First-principles data

r2SCAN meta-GGA predicts that Tl2H4AsPO8 (space group C2) (on the lattice of Cs2H4AsPO8) has a mean nearest-neighbour distance of 1.454 Å and a mean Tl-site bond distance (CN = 8) of 3.147 Å.
DFT-LDA gives MgCdPt4Ga2 (space group Cmmm, no. 65) a N(E) within ~0.2 eV of EF of 0.261 states/eV per atom.
M05-2X gives SrSi4O9 (space group P-6c2, no. 188) a calculated minimum direct energy gap of 9.674 eV.
r2SCAN+rVV10 gives WSeBr2I2 (space group P1) a formation energy per atom of -0.56 eV per atom.
r2SCAN+SOC predicts that Na2ThP2 (space group P-3m1, no. 164) has a volume per atom of 24.5 Å3/atom.
PET-MAD-S 1.6 (machine-learned potential) predicts that Ba4SSe3 (space group R-3m) has a polycrystalline shear modulus in the Voigt-Reuss-Hill approximation of 24.85 GPa, a modulus of elasticity (Hill average) of 61.97 GPa, an elastic constant C11 of 72.55 GPa, an elastic constant C12 of 22.00 GPa, an elastic constant C13 of 28.16 GPa and an elastic constant C33 of 65.36 GPa.
DFT (PBEsol) predicts that Lu2OS2 (space group P21/c) (remark: doubtful) has an electron effective mass of 1.55 m_0.
DFT (PBEsol) gives WIrCoCu (space group F-43m) an average band velocity magnitude at EF of 2.680 10⁵ m/s, a DOS spin polarization near EF of 53.63 %, an elastic constant C11 of 274.6 GPa, an elastic constant C12 of 288.9 GPa and an elastic constant C44 of 127.5 GPa.
DFT-LDA predicts that AgRu (space group R-3m, no. 166) (remark: doubtful: it includes the strain energy of another functional's geometry) has an energy per atom referenced to the P4/mmm structure of -106.9 meV per atom.
r2SCAN+SOC gives AuSn4P2 (space group C2/m) a N(E) within ~0.2 eV of EF of 0.292 states/eV per atom.
DFT (PBEsol) gives LaFeS3 (space group Pnma) a N(E) within ~0.4 eV of EF of 0.752 states/eV per atom, a DOS spin polarization near EF of -48.23 % and a maximum local spin moment of 2.284 μ_B.
DFT-LDA predicts that C12H12Br4CuN2 (space group P-1, no. 2) (under biaxial strain of -0.8% in the (100) plane) (remark: doubtful: a missing or small moment may come from starting with too little spin, or none) has a N(E) within ~0.4 eV of EF of 0.097 states/eV per atom.
r2SCAN meta-GGA gives boron triiodide (space group P63/m, no. 176) (external pressure of 8 GPa) a mh* (harmonic average over directions) of 0.529 m_0.
HSE06 hybrid DFT gives AgCd2AlSe4 (space group Cm, no. 8) (+3% strain along [100], no Poisson relaxation) a mean nearest-neighbour distance of 2.518 Å, a shortest Cd nearest-neighbour distance of 2.591 Å and a longest Cd bond length in the first coordination shell of 2.796 Å.
r2SCAN-L gives Pt4Mn3Fe (space group I4/mmm, no. 139) (remark: not the ground state; doubtful: it includes the strain energy of another functional's geometry) a formation energy per atom of -0.35 eV per atom.
MS2 gives Sr2MgSe3 (space group P-3m1, no. 164) a formation energy per atom of -1.87 eV per atom.
r2SCAN meta-GGA gives CaLaBiZrO6 (space group R3, no. 146) a volume per atom of 15.1 Å3/atom.
WC gives Ni2CoGe (space group F-43m, no. 216) a calculated electronic band gap of 0.00 eV.
optB88-vdW gives YB2C2 (space group P4/mbm, no. 127) a N(E) within ~0.2 eV of EF of 0.186 states/eV per atom.
DD-r2SCANH gives tetragonal perovskite SZO (external pressure of 3 GPa) a calculated minimum direct energy gap of 6.177 eV.
PET-OMat-S (machine-learned potential) predicts that CoNiAs (space group F-43m, no. 216) has a polycrystalline shear modulus in the Voigt-Reuss-Hill approximation of 54.37 GPa, a modulus of elasticity (Hill average) of 146.8 GPa, an elastic constant C11 of 212.5 GPa, an elastic constant C12 of 137.9 GPa, an elastic constant C44 of 69.97 GPa and a Poisson's ratio (Hill) of 0.350.
GAM predicts that Zr2Zn3Al3 (space group Pmmm, no. 47) has a formation energy per atom of -0.39 eV per atom.
HSE06 hybrid DFT gives Na2AgTlF6 (space group R3, no. 146) (under biaxial strain of -3% in the (11-20) plane) a volume per atom of 15.0 Å3/atom.
PBEsol+DMFT gives Fe2CoPt3 (space group Cmmm, no. 65) (external pressure of 10 GPa) a largest screened d-shell local moment in the paramagnetic phase of 2.633 μ_B and a maximum instantaneous local moment of a d shell of 2.848 μ_B.
HSE06 hybrid DFT predicts that Y4C3 (space group I-43d, no. 220) (external pressure of 1.5 GPa) has a volume per atom of 17.0 Å3/atom.
Experiment gives ScFeO3 (R3c) an ordered moment of 3.71 μB (for Fe, 5 K, neutron powder diffraction). DFT (PBEsol) predicts that ScFeO3 (space group R-3c) has a N(E) within ~0.2 eV of EF of 0.535 states/eV per atom, a DOS spin polarization near EF of -98.74 % and a maximum local spin moment of 0.872 μ_B.
r2SCAN meta-GGA predicts that ZrTi2PdSi4 (space group Pm, no. 6) (under biaxial strain of +0.8% in the (010) plane) has a N(E) within ~0.2 eV of EF of 0.420 states/eV per atom, a total energy per atom referenced to zero strain of 1.189 meV per atom and a direction-averaged in-plane stress σip (positive for tension) of 1.624 GPa.
PET-MAD-S 1.6 (machine-learned potential) predicts that La2GaAl2Pb (space group P-6m2) (remark: without LO-TO splitting) has a highest phonon wavenumber at q = 0 (without LO–TO splitting) of 319 cm^-1.
MACE-MPA-0 (machine-learned potential) predicts that MgAg2MnO4 (space group P2/m, no. 10) has a B0 of 118 GPa.
Experiment gives AlSb (F-43m) a volume of 28.86 Å³/atom (diffraction). PET-OMAD-S (machine-learned potential) predicts that wurtzite aluminum antimonide has a volume per atom of 29.1 Å3/atom.
DFT (PBEsol) gives NiPt6In (space group P4/mmm, no. 123) (biaxially strained by +2% in the (100) plane, cell otherwise fixed) a N(E) within ~0.2 eV of EF of 1.344 states/eV per atom, a total energy per atom referenced to zero strain of 18.57 meV per atom and a direction-averaged in-plane stress σip (positive for tension) of 9.346 GPa.
r2SCAN meta-GGA predicts that PdTeSe (space group Pmn21, no. 31) has a N(E) within ~0.2 eV of EF of 0.461 states/eV per atom.